Simulation summary

V4CrRh (space group P-4m2) was studied in DFT-r2SCAN, where its average volume per atom equals 13.2 Å^3/atom.

Within r²SCAN+rVV10, SrHg2As2 (space group P-3m1) is found to have a shear modulus of 18 GPa and a Young's modulus of 50 GPa.

Within DFT-r2SCAN, Ba3FeTiN4 (space group C2/c) is found to have a theoretical direct band gap of 1.21 eV.

Ni2GaSiS4 (space group I-4) was studied in r²SCAN+rVV10, where its site magnetic moment (max.) equals 0.59 μ_B, its volume magnetization μ_0M equals 0.09 T, its abs(P(E_F)) equals 100 % and its energy of the lowest non-ferromagnetic order relative to the ferromagnetic state equals 8 meV per magnetic atom.

Y4GaN5 (space group Pca21) was studied in DFT-r2SCAN, where its D_calc equals 5.84 g/cm^3, its energy above the convex hull of competing phases equals 76 meV/atom and its E_coh equals 5.95 eV/atom.

Mg3Ti3O8 (space group C2/m) was studied in r²SCAN+U, where its energy of the lowest non-altermagnetic order relative to the lowest altermagnetic order equals -11.4 meV per magnetic atom.

Within DFT-r2SCAN, Cr2Cu5Ga3 (space group R3m) is found to have a theoretical band gap of 0.00 eV.

MgSnO (space group P4/nmm) was studied in r²SCAN+rVV10, where its ΔH_f equals -1.49 eV/atom.

Ge3SiTe5 (space group P21/c) was studied in DFT-r2SCAN, where its D_calc equals 5.13 g/cm^3, its energy above the convex hull of competing phases equals 9 meV/atom and its E_coh equals 3.14 eV/atom.

Co2Ga3 (space group I4/mmm) was studied in DFT-r2SCAN (remark: the magnetic order is undecided), where its site magnetic moment (max.) equals 2.14 μ_B, its volume magnetization μ_0M equals 0.27 T, its abs(P(E_F)) equals 22 % and its energy of the lowest non-ferromagnetic order relative to the ferromagnetic state equals 0.0 meV per magnetic atom.

Within DFT-r2SCAN, Ca4SnO5 (space group P21/m) is found to have a ΔH_f of -2.82 eV/atom.

The (0001) facet of ScBe4C2N (space group R3m) was studied in DFT-r2SCAN (remark: may be polar), where its surface energy equals 1.74 J/m².

Fe2Al2Si3 (space group Pc) was studied in DFT-r2SCAN, where its ΔH_f equals -0.14 eV/atom.

Within DFT-HSE06, BaCu3O4 (space group Cmmm) is found to have an average volume per atom of 15.0 Å^3/atom. As measured, it has a volume of 14.80 Å³/atom (diffraction).

Within r²SCAN+rVV10, MnAuNbS4 (space group I222) is found to have an average volume per atom of 23.9 Å^3/atom.

CuPtSe2 (space group Pmmm) was studied in r²SCAN+rVV10, where its average volume per atom equals 21.1 Å^3/atom.

Within DFT-PBEsol, hexagonal RhB is found to have a bulk modulus B_0 of 303 GPa.

Within r²SCAN+rVV10, VNi3P3 (space group P21/m) (remark: the magnetic order is undecided) is found to have a site magnetic moment (max.) of 0.21 μ_B, a volume magnetization μ_0M of 0.00 T, an abs(P(E_F)) of 0.00 % and an energy of the lowest non-ferromagnetic order relative to the ferromagnetic state of -1 meV per magnetic atom.

Within DFT-r2SCAN, Mg5Si (space group P-3m1) is found to have a net magnetization of 0.00 μ_B/atom.

Cu2FeS3 (space group Imm2) was studied in DFT-r2SCAN, where its shear modulus equals 21 GPa and its Young's modulus equals 59 GPa.

Ni6Ir (space group C2) was studied in DFT-r2SCAN, where its D_calc equals 11.55 g/cm^3, its energy above the convex hull of competing phases equals 0 meV/atom, its E_coh equals 5.01 eV/atom and its DOS at E_F equals 0.93 per eV per atom.

Sc2Te3 (space group Pbcn) (without spin polarization) was studied in r²SCAN+rVV10, where its theoretical direct band gap equals 0.84 eV.

Within DFT-HSE06, Tl5Y3S12 (space group C2/m) is found to have a theoretical band gap of 1.07 eV.

Within r²SCAN+U, MnZrO3 (space group Ibca) is found to have a bulk modulus B_0 of 156 GPa.

TaV2C2 (space group C2/m) was studied in DFT-r2SCAN, where its average volume per atom equals 11.1 Å^3/atom.

Bi2RuO5(O2) (space group P-1) was studied in r²SCAN+rVV10, where its D_calc equals 7.61 g/cm^3, its energy above the convex hull of competing phases equals 158 meV/atom, its E_coh equals 4.13 eV/atom and its DOS at E_F equals 0.09 per eV per atom.

Within r²SCAN+rVV10, TiSbTe4 (space group P21/m) is found to have a net magnetization of 0.00 μ_B/atom.

Within DFT-r2SCAN, the (001) surface of Fe4Co4C (space group I4/mmm) is found to have a surface energy of 2.33 J/m².

Within r²SCAN with spin-orbit coupling, BaPbSn (space group P21/m) is found to have an E_inv (r2SCAN, negative for inverted bands) of -2.01 eV.

LiV2O4 (space group Fd-3m) (metal: Li) was studied in DFT-r2SCAN, where its reductive stability limit versus lithium metal equals 2.28 V, its gravimetric lithium storage capacity in the initial reduction step equals 155 mAh/g, its oxidative decomposition voltage relative to lithium metal equals 2.31 V and its specific capacity for lithium removal in the first oxidation step equals 54 mAh/g.

Within r²SCAN+rVV10, Ti2Ni3As4 (space group Pm) is found to have a ΔH_f of -0.64 eV/atom.

The (111) facet of L12 ZrPt3 (space group Pm-3m) was studied in DFT-r2SCAN, where its surface energy equals 1.84 J/m².